Calculated properties

Task: estimate the WC result for ordered In₀.₇₅Al₀.₂₅Bi (space group P4̄3m).
Answer: calculated band gap E_g 0.0 eV

Task: estimate the PBEsol result for MgCdZnSe3 (space group Cm).
Answer: calculated band gap E_g 1.3 eV

Q: What does HSE06 give for Zn7Se2Te5 (space group C2/m)?
A: The calculated band gap E_g is 0.0 eV.

Q: What does AM05 give for NaAsSe₃ (space group C2/m)?
A: The calculated band gap E_g is 1.0 eV.

Task: estimate the HSE06 result for YVO4 (space group I41/amd) (-4.5% biaxial strain in the (001) plane).
Answer: calculated band gap E_g 4.5 eV
In experiments on unstrained YVO4 (I41/amd), the band gap is 3.8 eV.

Task: estimate the HSE06 result for RuNiCu (space group P4mm) (remark: doubtful: it relaxed to a cell whose proportions differ from the given one's by over 8%).
Answer: calculated band gap E_g 0.0 eV

Task: estimate the PBEsol result for Ba₄CuAuO₄Cl₂ (space group C2/m).
Answer: calculated band gap E_g 1.9 eV

Task: estimate the HSE06 result for Be₂Zn₃S₄Se (space group I4̄m2) (sheared by +2.4% between the [100] and [001] axes).
Answer: calculated band gap E_g 3.8 eV

Q: What does HSE06 give for Mg2VO3 (space group Immm)?
A: The calculated band gap E_g is 3.3 eV.

Task: estimate the DSH+SOC result for ordered Ga₀.₈Al₀.₂As (space group I4̄).
Answer: calculated band gap E_g 1.8 eV
Measurements on Ga0.8Al0.2As (alloy, F-43m) find a band gap of 1.7 eV (film, host layers of quantum well solar cell).

Task: estimate the HSEsol result for Mg3CdO4 (space group P3m1) (on the lattice of Mg3ZnO4).
Answer: calculated band gap E_g 2.6 eV

Task: estimate the r2SCAN+D3(BJ) result for ZrTe2 (space group R-3m) (-1.2% uniaxial strain along [11-20]).
Answer: calculated band gap E_g 0.0 eV

Q: What does HSE06 give for Rh₂PdZn₃ (space group P4/mmm)?
A: The calculated band gap E_g is 0.0 eV.

Q: What does r²SCAN give for In₃Al₂N₂P₃ (space group R3m) (+2.4% uniaxial deformation along [11̄00], cell otherwise fixed)?
A: The calculated band gap E_g is 0.0 eV.

Task: estimate the vdW-DF3-opt1 result for Ru₄Zn₂GaGe (space group P4/mmm).
Answer: calculated band gap E_g 0.0 eV

Task: estimate the optB88-vdW result for ordered Sn₀.₅Si₀.₁₂₅Ge₀.₃₇₅ (space group P3m1).
Answer: calculated band gap E_g 0.0 eV

Q: What does mBEEF give for AgBiO2 (space group P21/m)?
A: The calculated band gap E_g is 1.8 eV.

Q: What does HSE06 give for La₂BiSb₂ (space group Immm)?
A: The calculated band gap E_g is 0.0 eV.

Task: estimate the r2SCANh result for InAl₃N₃P (space group Pm) (-0.75% (001) biaxial strain).
Answer: calculated band gap E_g 0.8 eV

Task: estimate the HSE06+D3(BJ) result for TiSnSe₄ (space group C2/m) (+2.4% (100) biaxial strain).
Answer: calculated band gap E_g 0.0 eV

Task: estimate the B3PW91 result for hexagonal boron nitride (+2.4% uniaxial strain parallel to [11̄00]).
Answer: calculated band gap E_g 5.7 eV
As measured, unstrained BN (hexagonal, P63/mmc) has a band gap of 5.97 eV (bulk).

Task: estimate the HSE06 result for RbLiS (space group P6̄m2).
Answer: calculated band gap E_g 3.5 eV

Q: What does HSE06 give for InAl₃P₂Sb₂ (space group P4̄m2) (fixed InGa₃P₂Sb₂ cell)?
A: The calculated band gap E_g is 1.7 eV.

Q: What does HISS+SOC give for Tl3SeCl (space group C2/m)?
A: The calculated band gap E_g is 0.6 eV.

Q: What does HISS give for L12 VPd₃ (+2.25% uniaxial strain parallel to [111]) (remark: not the ground state)?
A: The calculated band gap E_g is 0.0 eV.

Task: estimate the r²SCAN result for Ba₂Eu₂InGa₃Al₄ (space group I4mm).
Answer: calculated band gap E_g 0.0 eV

Task: estimate the HSE06 result for AlB₂N₃ (space group I4̄m2) (+0.75% (110) biaxial strain).
Answer: calculated band gap E_g 4.5 eV

Q: What does HSE06 give for CsIn₄Br₅ (space group I4/m) (fixed CsIn₄I₅ cell)?
A: The calculated band gap E_g is 3.1 eV.

Task: estimate the HSE06 result for Al₄ZnGa (space group P4/mmm) (fixed Mg₄ZnGa cell).
Answer: calculated band gap E_g 0.0 eV

Task: estimate the HISS result for ordered InAs₀.₅Sb₀.₅ (space group C2/m).
Answer: calculated band gap E_g 0.0 eV
Experiment gives InAs0.5Sb0.5 (alloy, zinc blende, F-43m) a band gap of 0.11 eV (film, 5 K, magneto-infrared transmission).

Task: estimate the BEEF-vdW result for NiRhCo8 (space group P4/m).
Answer: calculated band gap E_g 0.0 eV

Q: What does DD-PBE0 give for thortveitite-type indium disilicate (remark: doubtful: the step to a band edge, which was taken from another method's bands, may not hold here)?
A: The calculated band gap E_g is 6.2 eV.